crystal  space group  case  theory  remark  average volume per atom [Å^3/atom]  lab value
Sb₂Se₃  C2/m  -  SevenNet-0+D3(BJ) (machine-learned potential)  -  25.6  Sb2Se3 (Pnma): volume = 27.09 Å³/atom (diffraction)
Al₂Li₃NiO₆  C2/m  -  PET-OMat-S (machine-learned potential)  -  8.4  -
Fe8Co5Ni3  P2/m  +0.8% biaxial strain in the (001) plane  PBE  -  11.6  -
Pb4SSe3  Pmm2  -  vdW-DF-cx  doubtful  28.6  -
As₂BaPt₂Sr  P3̄m1  -3% uniaxial deformation along [112̄0]  PBE  -  25.5  -
As₂Be₂Mg  P3̄m1  -  LDA  -  15.3  -
C₄CoSc₃  Immm  under biaxial strain of +1.5% in the (001) plane  PET-MAD-S 1.6 (machine-learned potential)  -  11.2  unstrained C4CoSc3 (Immm): volume = 11.11 Å³/atom (293 K, diffraction)
akimotoite (MgO₃Si)  R3̄  +1% uniaxial deformation along [0001]  r²SCAN+rVV10  -  8.8  unstrained MgO3Si (R-3): volume = 8.75 Å³/atom (diffraction)
zinc-blende AlP  F-43m  -  SevenNet-0 (machine-learned potential)  -  20.8  -
InNbS4  Cmmm  at 6 GPa  PBE  -  21.3  -
ordered Sn₀.₃₇₅Si₀.₆₂₅  C2/c  -2.4% uniaxial deformation along [100]  GFN1-xTB (tight binding)  -  25.3  -
PbSiSn₂  R3m  -  PBEsol  -  32.2  -
InN₂Y  R3̄m  -  SevenNet-l3i5 (machine-learned potential)  -  13.8  -
B2 BeNi  -  -  SevenNet-0 (machine-learned potential)  -  8.8  -
AsGa₄PSb₂  Cm  -  PBEsol  -  24.7  -
ordered Sc₀.₇₅In₀.₂₅N  C2/m  +0.75% uniaxial deformation along [001]  PET-OMat-S (machine-learned potential)  -  12.0  -
Fe₂GeS₄  Fd3̄m  under biaxial strain of -1.6% in the (001) plane  PET-OMat-S (machine-learned potential)  -  16.2  -
Si₄TaTi₃  Pmmm  -  PBE  -  15.1  -
FeLi₂Ni₃O₈  R3̄m  under biaxial strain of +1.5% in the (0001) plane  SevenNet-l3i5 (machine-learned potential)  -  10.1  -
Ga3AlAs4  P3m1  +2.4% uniaxial strain along [0001]  SevenNet-0+D3(BJ) (machine-learned potential)  -  23.2  -
Mo  Im3̄m  -  r2SCAN  -  15.7  volume = 15.57 Å³/atom (diffraction)
GaIn₂Sb₃  I4̄m2  -  LDA  -  31.3  -
BaNb₂O₆Sr  P4/mmm  at 10 GPa  SevenNet-0 (machine-learned potential)  -  13.3  -
NbO₆Si₂  C222  -  PBE  -  16.7  -